First-principles data

formula, symmetry, method, volume [Å^3/atom], measured
Ba2SmNbO6, #225, r2SCAN, 15.7, -
VO2, Pbca, r2SCAN, 10.2, VO2 (P21/c): volume 9.84 Å³/atom (diffraction)